{"compound": "α-BeSO4", "experimental value": "volume 11.59 Å³/atom (diffraction)", "method": "PBE+D3", "volume [Å³/atom]": 11.7}
{"compound": "pyrite-type PtSb2", "space_group": "Pa-3", "experimental value": "volume 22.28 Å³/atom (diffraction)", "method": "r²SCAN", "volume [Å³/atom]": 22.9}
{"compound": "GdPt2", "space_group": "Fd-3m", "experimental value": "volume 18.54 Å³/atom (diffraction)", "method": "optB88-vdW", "volume [Å³/atom]": 19.2}
{"compound": "Co2SiO4", "space_group": "Pnma", "experimental value": "volume 10.56 Å³/atom (300 K, diffraction)", "method": "r2SCAN+rVV10", "volume [Å³/atom]": 10.3}
{"compound": "trigonal SrGe2", "experimental value": "volume 25.11 Å³/atom (diffraction)", "method": "optB88-vdW", "volume [Å³/atom]": 25.7}
{"compound": "LaOBr", "space_group": "P4/nmm", "experimental value": "volume 21.07 Å³/atom (diffraction)", "method": "rev-vdW-DF2", "volume [Å³/atom]": 21.2}
{"compound": "LaIr2", "space_group": "Fd-3m", "experimental value": "volume 18.92 Å³/atom (diffraction)", "method": "vdW-DF3-opt2", "volume [Å³/atom]": 18.9}
{"compound": "CsMnBr3", "space_group": "P63/mmc", "experimental value": "volume 32.76 Å³/atom (diffraction)", "method": "MS2", "volume [Å³/atom]": 33.0}
{"compound": "D022 VPt3", "space_group": "I4/mmm", "experimental value": "volume 14.58 Å³/atom (diffraction)", "method": "revPBE", "volume [Å³/atom]": 15.2}
{"compound": "cubic perovskite CaZrO3", "experimental value": "volume 12.99 Å³/atom (diffraction)", "method": "PET-OMat (a learned potential that was trained on PBE), at its own relaxed structure and not DFT's", "volume [Å³/atom]": 14.2}
{"compound": "AgIO3", "space_group": "Pca21", "experimental value": "volume 15.94 Å³/atom (diffraction)", "method": "B3LYP", "volume [Å³/atom]": 17.8}
{"compound": "RbCu2VS4", "space_group": "Ama2", "experimental value": "volume 22.71 Å³/atom (293 K, diffraction)", "method": "r²SCAN", "volume [Å³/atom]": 23.0}
{"compound": "rock-salt MnO", "space_group": "Fm-3m", "experimental value": "volume 10.97 Å³/atom (diffraction)", "method": "GGA-PBEsol", "volume [Å³/atom]": 10.4}
{"compound": "layered perovskite Sr2RuO4", "space_group": "I4/mmm", "experimental value": "volume 13.60 Å³/atom (diffraction)", "method": "BLYP", "volume [Å³/atom]": 14.4}
{"compound": "ErPt3", "space_group": "Pm-3m", "experimental value": "volume 16.63 Å³/atom (diffraction)", "method": "MS2", "volume [Å³/atom]": 16.3}
{"compound": "LiGaSe2", "space_group": "Pna21", "experimental value": "volume 22.98 Å³/atom (diffraction)", "method": "HSE06+D3", "volume [Å³/atom]": 22.1}
{"compound": "B2 TiRu", "experimental value": "volume 14.42 Å³/atom (diffraction)", "method": "r2SCANh", "volume [Å³/atom]": 14.3}
{"compound": "fergusonite SmNbO4", "method": "DFT-LDA", "volume [Å³/atom]": 12.3}
{"compound": "monoclinic ZrO2", "space_group": "P21/c", "experimental value": "volume 11.88 Å³/atom (diffraction)", "method": "vdW-DF-cx", "volume [Å³/atom]": 11.6}
{"compound": "Li2ZnGe", "space_group": "F-43m", "experimental value": "volume 14.28 Å³/atom (diffraction)", "method": "optB88-vdW", "volume [Å³/atom]": 14.6}
{"compound": "Cs2PdSe8", "space_group": "I41/acd", "method": "r2SCAN-L", "volume [Å³/atom]": 34.6}
{"compound": "lorandite (TlAsS2)", "experimental value": "volume 25.76 Å³/atom (diffraction)", "method": "rev-vdW-DF2", "volume [Å³/atom]": 26.1}
{"compound": "Li2In2SiS6", "space_group": "Cc", "experimental value": "volume 21.87 Å³/atom (296 K, diffraction)", "method": "GGA-PBEsol", "volume [Å³/atom]": 21.6}
{"compound": "Sm2Mn3Sb4S12", "space_group": "C2/m", "experimental value": "volume 22.05 Å³/atom (293 K, diffraction)", "method": "DFT-LDA", "volume [Å³/atom]": 19.9}